Calculated properties

[PET-OMat-S (machine-learned potential)] TiRuO₃ (space group R3̄m, no. 166): cell volume per atom = 11.2 Å³/atom
[PET-OMAD-S (machine-learned potential)] Mg₃Cd₂ZnTe₆ (space group P4̄m2, no. 115), +0.5% strain applied along the [001] axis: cell volume per atom = 32.7 Å³/atom
[DFT (PBEsol)] Ta₆MoW₄Ni (space group Imm2, no. 44): cell volume per atom = 16.1 Å³/atom
[HSE06+D3] C₄F₆ (space group R3̄m, no. 166), biaxial ε_∥ = +1%, (0001) plane: cell volume per atom = 14.2 Å³/atom
[DFT (PBEsol)] MnFe9CoPt (space group P4mm): cell volume per atom = 11.4 Å³/atom
[HSE06+D3] InSiS₃ (space group P3̄1m, no. 162): cell volume per atom = 22.3 Å³/atom
[r2SCAN meta-GGA] HfZrGa2 (space group C2): cell volume per atom = 18.8 Å³/atom
[DFT (PBEsol)] Ga3AlBSb5 (space group R3m): cell volume per atom = 26.5 Å³/atom
[rVV10] C₃₄H₂₀F₄O₂ (space group P1̄, no. 2), under 4.5 GPa pressure: cell volume per atom = 8.3 Å³/atom; vs experiment: C34H20F4O2 (P-1) at ambient pressure: volume 10.09 Å³/atom (93 K, diffraction)
[rev-vdW-DF2] Pd5SnTe2 (space group I4/mmm), +2% biaxial strain in the (001) plane: cell volume per atom = 20.2 Å³/atom
[r2SCAN+D3(BJ)] C16H10HgN4O2 (space group P-1): cell volume per atom = 10.2 Å³/atom; vs experiment: volume 10.44 Å³/atom (85 K, diffraction)
[rev-vdW-DF2] hafnium pentatelluride (space group Cmcm, no. 63), -1.5% strain applied along the [001] axis: cell volume per atom = 33.0 Å³/atom; vs experiment: unstrained HfTe5 (Cmcm): volume 32.95 Å³/atom (diffraction)